Ru2Sc4BaSb in Cmcm, orthorhombic was studied in DFT (PBE), where its theoretical energy band gap equals 0.00 eV.
TiRh15Cd7CuO32 in R3m, rhombohedral was studied in r2SCAN meta-GGA, where its theoretical energy band gap equals 0.87 eV.
Within DD-RSH-CAM with spin-orbit coupling, AlZnAsSe in R3m, rhombohedral is found to have a theoretical energy band gap of 2.78 eV.
Cu4KCsSi2 in P63/mmc, hexagonal was studied in r2SCAN+rVV10, where its theoretical energy band gap equals 0.00 eV.
Within DFT (PBE), NiPtBe2 in Fm-3m is found to have a theoretical energy band gap of 0.00 eV.
LaBaGe in Pnma, orthorhombic was studied in r2SCAN meta-GGA, where its theoretical energy band gap equals 0.00 eV.
Zn3(BO3)2 (zinc orthoborate) in Pnnm, orthorhombic was studied in HSE06 hybrid DFT, where its theoretical energy band gap equals 4.75 eV.
Mg2PoTe in I-42d, tetragonal was studied in r2SCAN+rVV10, where its theoretical energy band gap equals 2.36 eV.
Within HSE06 hybrid DFT, Al2ScBC3 in P63/mmc, hexagonal is found to have a theoretical energy band gap of 1.69 eV.
Within HSE06 hybrid DFT, La2SeS2 in Pnma, orthorhombic is found to have a theoretical energy band gap of 1.49 eV.
Sn2MgCaO6 in R3, rhombohedral was studied in r2SCAN meta-GGA, where its theoretical energy band gap equals 3.01 eV.
Within r2SCAN meta-GGA, Sn3Au3K in Pmmn, orthorhombic is found to have a theoretical energy band gap of 0.00 eV.
Within HSE06 hybrid DFT, Al3GaSb4 in P-43m, cubic is found to have a theoretical energy band gap of 1.12 eV.
BeO (beryllium oxide) in Pbam, orthorhombic was studied in r2SCAN+rVV10, where its theoretical energy band gap equals 8.30 eV. Experiment gives BeO (P63mc) a band gap of 10.5 eV.
Nd4PO4I in Cmcm, orthorhombic was studied in HSE06 hybrid DFT (remark: 4f levels left out), where its theoretical energy band gap equals 0.51 eV.
Within r2SCAN+rVV10, CuTe2Br in P21/c, monoclinic is found to have a theoretical energy band gap of 0.70 eV. Experimentally, it has an optical gap of 1.2 eV (single crystal, 298 K, spectral reflectance).
Within HSE06 hybrid DFT, KLiO in P4/nmm is found to have a theoretical energy band gap of 4.83 eV.
RuCaSi in Pnma, orthorhombic was studied in r2SCAN meta-GGA, where its theoretical energy band gap equals 0.00 eV.
Within r2SCAN meta-GGA, W2As3 in C2/m, monoclinic is found to have a theoretical energy band gap of 0.00 eV. Measurements on it find a band gap of 0 eV (metallic, no gap).
CuKH2 in I-42d, tetragonal was studied in HSE06 hybrid DFT, where its theoretical energy band gap equals 3.42 eV.
Within G0W0 with spin-orbit coupling, Na2MoO4 (sodium molybdate) in Cmcm, orthorhombic is found to have a theoretical energy band gap of 7.51 eV. In experiments on Na2MoO4 (Fd-3m), the optical gap is 4.57 eV (absorption edge from [F(R)hv]^2 plot, UV-Vis diffuse reflectance).
PbPd2Ac in Fm-3m, cubic was studied in r2SCAN+rVV10, where its theoretical energy band gap equals 0.00 eV.
RbNa2Bi in Fm-3m was studied in HSE06 hybrid DFT, where its theoretical energy band gap equals 0.51 eV.
Within HSE06 hybrid DFT, NaLuS2 (sodium lutetium sulfide) in R-3m, rhombohedral is found to have a theoretical energy band gap of 3.28 eV.